crystal; space group; case; method; remark; result; expt.
Ba2TiPbO6; Amm2; -; r²SCAN; -; average electron effective mass 0.50 m₀; -
monoclinic WMo3S6Se2; Cm, no. 8; at 2 GPa; PET-OMAD-S+D3(BJ) (machine-learned potential); -; volume per atom 16.5 A^3/atom; -
hexagonal rubidium bromide (RbBr); P6_3/mmc, no. 194; -; GGA-PBEsol; -; "calculated density 2.756 g/cc; mean nearest-neighbour (NN) spacing 3.360 Å; a-axis lattice constant 5.820 Å; lattice parameter c 6.793 Å; closest interatomic contact involving rubidium 3.360 Å"; RbBr (phase not stated): density = 3.404 g/cm³ (single crystal, 140 K)
ZrSSe; -; sheet; HSE; doubtful; ionisation energy 6.17 eV; -
Pb2SiC; Cm; -; GGA-PBEsol; -; volume per atom 23.0 A^3/atom; -
monoclinic CoCuGeSi; Pm, no. 6; -0.8% uniaxial strain along [010]; GGA-PBEsol; -; volume per atom 12.9 A^3/atom; -
orthorhombic In2ClI; Amm2, no. 38; -; r2SCAN+rVV10; without LO-TO splitting; top zone-centre optical mode 133 cm^-1; -
boron nitride (BN); -; sheet, -1.2% uniaxial strain along a shortest lattice vector; GGA-PBE; -; "E(ε) − E(0) 3.497 meV atom⁻¹; uniaxial stress (tension positive) -3.402 N/m"; -
trigonal Mo2Se3Te; P3m1, no. 156; +1.6% biaxial strain in the (0001) plane, other dimensions held; PBE+D3(BJ); -; calculated minimum direct band gap 0.954 eV; Mo2Se3Te (alloy, P63/mmc): optical gap = 1.42 eV (1 layer, photoluminescence peak)
orthorhombic CdZnSeTe; Pmm2, no. 25; +2% biaxial strain in the (001) plane, other dimensions held; rev-vdW-DF2; without LO-TO splitting; top zone-centre optical mode 198 cm^-1; -
rhombohedral GeSi7; R3m, no. 160; -1.5% uniaxial strain along [0001]; GGA-PBEsol; -; volume per atom 20.2 A^3/atom; -
hexagonal CuIn3; P6_3/mmc, no. 194; -; GGA-PBEsol; -; ΔE_f 0.16 eV per atom; -